{"compound": "Tl2O (dithallium oxide)", "space_group": "R-3m, #166", "method": "HSE06", "formation energy from the elements [eV atom⁻¹]": -0.5, "measured": "formation enthalpy -175.3 kJ/mol, or -0.6056 eV/atom (298 K)"}
{"compound": "Heusler Ni2TiGa", "space_group": "Fm-3m", "method": "PET-OMat (a learned potential that was trained on PBE), at its own relaxed structure and not DFT's", "formation energy from the elements [eV atom⁻¹]": -0.5, "measured": "formation enthalpy -170 kJ/mol (298 K, direct reaction calorimetry)"}
{"compound": "ThMn12-type titanium dodecaberyllide", "method": "PBE+D3", "formation energy from the elements [eV atom⁻¹]": -0.1}
{"compound": "aragonite-type lead(II) carbonate", "method": "r2SCAN0", "formation energy from the elements [eV atom⁻¹]": -1.5, "measured": "formation enthalpy -167.2 kcal/mol (cerussite)"}
{"compound": "Co-Ti-Ga compound Co2TiGa", "space_group": "Fm-3m, #225", "method": "optB86b-vdW", "formation energy from the elements [eV atom⁻¹]": -0.5, "measured": "formation enthalpy -217 kJ/mol (give or take 0.027, at 298 K, by direct synthesis calorimetry)"}
{"compound": "AgInTe2", "space_group": "I-42d", "method": "r2SCAN, corrected for spin-orbit coupling", "formation energy from the elements [eV atom⁻¹]": -0.4, "measured": "formation enthalpy -115 kJ/mol (at 298 K, by electromotive force measurements)"}
{"compound": "CeIn3", "space_group": "Pm-3m", "method": "r2SCAN+D3", "formation energy from the elements [eV atom⁻¹]": -0.5, "measured": "formation enthalpy -47.88 kcal/mol, or -0.5191 eV/atom (AuCu3 type, 298 K, DTA)"}
{"compound": "hexagonal gallium monosulfide", "method": "r2SCAN+D3", "formation energy from the elements [eV atom⁻¹]": -0.8, "measured": "formation enthalpy -1.084 eV/atom (hexagonal, 298 K)"}